Simulation summary

Task: estimate the r2SCAN meta-GGA result for tantalum niobium tungsten carbide (TaNb6WC4) (P3m1) (+1% isotropic strain within the (0001) plane).
Answer: mean atomic volume 14.1 Å³ per atom

Q: What does PET-OMat-S (machine-learned potential) give for hafnium tantalum germanide (HfTa2Ge2) (P4/mbm) (+2% uniaxial deformation along [110])?
A: The mean atomic volume is 17.5 Å³ per atom.

Q: What does EAM (force field) give for Co3PdNi2 (P3m1)?
A: The mean atomic volume is 11.8 Å³ per atom.

Task: estimate the GGA-PBEsol result for ZrMnPt2 (Pmmm) (+1% biaxial strain in the (001) plane) (remark: not the ground state).
Answer: mean atomic volume 15.6 Å³ per atom

Task: estimate the r2SCAN meta-GGA result for TaNbCo2Si4 (P-4m2).
Answer: mean atomic volume 13.2 Å³ per atom

Q: What does r2SCAN meta-GGA give for WSi2C3 (P3m1) (at 6 GPa)?
A: The mean atomic volume is 10.9 Å³ per atom.

As measured, unstrained BiFeO3 (R3c) has a volume of 12.40 Å³/atom (10 K, diffraction).
Task: estimate the r2SCAN meta-GGA result for rhombohedral BiFeO3 (+1% isotropic strain within the (11-20) plane).
Answer: mean atomic volume 12.6 Å³ per atom

Task: estimate the GGA-PBEsol result for cesium rubidium mercury telluride (CsRbHgTe) (P4222).
Answer: mean atomic volume 40.4 Å³ per atom

Q: What does r2SCAN-L give for HgZn5S4Te2 (R3)?
A: The mean atomic volume is 23.5 Å³ per atom.

In the lab, unstrained VRu (Pm-3m) shows a volume of 13.50 Å³/atom (diffraction).
Task: estimate the CHGNet 0.3.0 (machine-learned potential) result for B2 VRu (-1.2% uniaxial deformation along [111]).
Answer: mean atomic volume 13.7 Å³ per atom

Q: What does GGA-PBEsol give for hafnium cobalt silicide (Hf2CoSi2) (C2/m)?
A: The mean atomic volume is 15.1 Å³ per atom.

Q: What does rMS-RPBEl give for ordered Mg0.5Cd0.5S (P3m1)?
A: The mean atomic volume is 24.8 Å³ per atom.

Q: What does PET-OMat-S (machine-learned potential) give for yttrium scandium oxide (Y3ScO6) (R-3)?
A: The mean atomic volume is 14.3 Å³ per atom.

Q: What does rVV10 give for Rb2Sc2Bi2S (I4/mmm)?
A: The mean atomic volume is 33.3 Å³ per atom.

Q: What does HSEsol give for intermetallic TaCu2 (I4/mmm)?
A: The mean atomic volume is 13.6 Å³ per atom.

Q: What does GGA-PBEsol give for LaZrN2 (R-3m) (+1.5% biaxial strain in the (0001) plane)?
A: The mean atomic volume is 14.5 Å³ per atom.

Task: estimate the MACE-MPA-0 (machine-learned potential) result for lanthanum manganese oxide (La2Mn2O5) (Pbam) (remark: doubtful: it relaxed to a cell whose proportions differ from the given one's by over 8%).
Answer: mean atomic volume 15.4 Å³ per atom

Task: estimate the r2SCAN meta-GGA result for ordered Nb3Al0.5Ga0.5 (Pm-3).
Answer: mean atomic volume 17.3 Å³ per atom

Q: What does r2SCAN+rVV10 give for Ge3Cl2Br4 (P-3m1)?
A: The mean atomic volume is 27.8 Å³ per atom.

As measured, C2H8N6NiS2 (P21/c) at ambient pressure has a volume of 10.35 Å³/atom (293 K, diffraction).
Q: What does rVV10 give for C2H8N6NiS2 (P21/c) (pressure: 2 GPa)?
A: The mean atomic volume is 9.2 Å³ per atom.

Experiment gives PtSe2 (P-3m1) a volume of 20.18 Å³/atom (diffraction).
Task: estimate the r2SCAN+rVV10 result for platinum selenide (PtSe2) (P21/c).
Answer: mean atomic volume 22.5 Å³ per atom

When CaCO3 (R-3c) is measured, the volume is 12.23 Å³/atom (298 K, diffraction).
Task: estimate the MACE-MPA-0 (machine-learned potential) result for post-aragonite CaCO3 (Pmmn).
Answer: mean atomic volume 11.3 Å³ per atom

As measured, TiSi2 (Fddd) has a volume of 14.14 Å³/atom (diffraction).
Q: What does r2SCAN meta-GGA give for C54 TiSi2 (Fddd)?
A: The mean atomic volume is 14.0 Å³ per atom.

As measured, VPd3 (I4/mmm) has a volume of 14.34 Å³/atom (diffraction).
Q: What does rVV10 give for intermetallic VPd3 (P63/mmc)?
A: The mean atomic volume is 15.1 Å³ per atom.

Q: What does MACE-MPA-0 (machine-learned potential) give for In2Al2PAs3 (P3m1)?
A: The mean atomic volume is 25.6 Å³ per atom.

Task: estimate the MACE-MPA-0 (machine-learned potential) result for PdFeCoNi (Pmmm) (at 3 GPa).
Answer: mean atomic volume 12.3 Å³ per atom

Task: estimate the SG4 result for cadmium copper titanium selenide (CdCuTiSe4) (I-4).
Answer: mean atomic volume 24.1 Å³ per atom

Task: estimate the GGA-PBEsol result for intermetallic TiBi (Pm-3m).
Answer: mean atomic volume 21.0 Å³ per atom

Q: What does GGA-PBEsol give for Sc8AlInBi2N4 (Imm2) (+1% isotropic strain within the (001) plane)?
A: The mean atomic volume is 17.0 Å³ per atom.

Q: What does r2SCAN meta-GGA give for In2AsP (Pmc21)?
A: The mean atomic volume is 27.1 Å³ per atom.

When C10H8I2N2Pt (C2/c) at ambient pressure is measured, the volume is 13.24 Å³/atom (295 K, diffraction).
Q: What does HSE06+D3 give for C10H8I2N2Pt (C2/c) (pressure: 2 GPa)?
A: The mean atomic volume is 11.7 Å³ per atom.

Q: What does GGA-PBEsol give for scandium palladium antimonide (ScPd2Sb) (P63/mmc)?
A: The mean atomic volume is 18.2 Å³ per atom.